Computed values

PbIn4SiP4 in Amm2 by GGA-PBEsol -> formation energy 0.10 eV atom⁻¹
TiMo3 in R-3m by MACE-MPA-0 (machine-learned potential) -> cell volume per atom 15.9 A^3/atom
NbZrHf2O8 in Amm2 by GGA-PBEsol -> formation energy -3.24 eV atom⁻¹
TaAs in I41md by PET-MAD-S 1.6 (machine-learned potential) -> cell volume per atom 17.3 A^3/atom
SbNbAs2F2 in P-6m2 by PBE+D3(BJ) -> formation energy -0.78 eV atom⁻¹
ScBN2 in P-6m2 by LDA -> lowest q = 0 optical phonon frequency ν_opt (minus sign if imaginary) -464.7 1/cm
ordered W0.875Mo0.125 in P-4m2, ε = +1.6% along [001], all other strain components zero by GGA-PBEsol -> D(E) averaged from about 0.2 eV below to about 0.2 eV above E_F 0.332 states/eV per atom
Sn3CdO4 in P4mm by rev-vdW-DF2 -> electron effective mass 0.95 mₑ
B2PN in P-4m2 by GGA-PBE -> calculated band gap E_g 0.48 eV
cubic BAs in F-43m, -2.4% biaxial strain parallel to (001), zero out-of-plane strain by GGA-PBEsol -> calculated E_g (direct) 3.193 eV [measured: unstrained BAs (F-43m): smallest direct gap = 4.12 eV (298 K, ellipsometry)]
AlCrSm2O6 in P4/mmm, under 4.5 GPa pressure by GGA-PBE -> cell volume per atom 10.7 A^3/atom
ordered CoGe0.5Si0.5 in Pmn21 by GGA-PBEsol -> formation energy -0.44 eV atom⁻¹
WTaCN in Pmm2, +1.5% uniaxial strain parallel to [001] by GGA-PBE -> maximum first-shell bond length around tantalum 2.267 Å, mean lateral strain ε_lat -0.322 %
Cr2ThSi2 in I4/mmm by GGA-PBEsol -> calculated band gap E_g 0.00 eV
MnSeO4 in Cmcm, spins alternating (001) planes by SCAN -> cell volume per atom 12.9 A^3/atom [measured: MnSeO4 (Pnma): volume = 13.39 Å³/atom (diffraction)]
ordered Si0.5Ge0.125Sn0.375 in P2, +2% uniaxial strain parallel to [010] by vdW-DF -> D(E) averaged from about 0.2 eV below to about 0.2 eV above E_F 0.023 states/eV per atom
ZnCoO2 in P3m1 by LDA (remark: not the ground state) -> net magnetic moment μ 0.65 μB per atom
AgCuAl in R3m by GGA-PBE -> formation energy -0.04 eV atom⁻¹
2H-SiC, biaxial ε_∥ = +0.75%, (0001) plane by r²SCAN -> strain-induced change in total energy 1.982 meV atom⁻¹, half-trace of the in-plane stress tensor (compression negative) 4.572 GPa
As2Sr2CaCu2O8 in I4/mmm by PBE+D3(BJ) -> cell volume per atom 13.4 A^3/atom
h-BN in P63/mmc, applied [1-100]–[11-20] shear of +1.8% by MS2 -> electron effective mass 0.55 mₑ
PdCoRu2Si8 in R3m by WC -> D(E) averaged from about 0.4 eV below to about 0.4 eV above E_F 0.365 states/eV per atom
cubic GeTe in Fm-3m by PBE+SOC -> cell volume per atom 28.0 A^3/atom [measured: volume = 26.81 Å³/atom (diffraction)]
Sn8NiCo in C222 by GGA-PBE -> lowest q = 0 optical phonon frequency ν_opt (minus sign if imaginary) 46.68 1/cm
BiRbO2 in R-3m by GGA-PBEsol -> B_0 74 GPa
Ba2OFCl in Cmme by MS2 (remark: doubtful) -> reciprocal of the direction-averaged inverse hole effective mass 3.060 mₑ
Bi3SbTe6 in R3m, biaxial ε_∥ = -1.6%, (0001) plane by GFN1-xTB (tight binding) -> cell volume per atom 29.8 A^3/atom
ordered Hf0.25Ti0.75N in C2/m, biaxial ε_∥ = +3%, (001) plane by r²SCAN -> a 10.40 Å, unit cell dimension b 3.147 Å, unit cell dimension c 5.219 Å, crystal density 7.467 g/cc, mean distance to the closest neighbouring atom 2.123 Å, minimum distance from N to its nearest neighbors 2.085 Å
NbFeSr2O6 in P4/mmm by r²SCAN (remark: not the ground state) -> net magnetic moment μ 0.48 μB per atom
Cd2Zr in I4/mmm, biaxial ε_∥ = -1.5%, (001) plane by GGA-PBEsol -> lowest q = 0 optical phonon frequency ν_opt (minus sign if imaginary) 93.19 1/cm
Zr2BaO5 in C2/m by GGA-PBE -> cell volume per atom 15.8 A^3/atom
ordered Cs0.5Rb0.5Cl0.5I0.5 in P4mm, biaxial ε_∥ = -2.4%, (001) plane by optB88-vdW -> electron effective mass 0.38 mₑ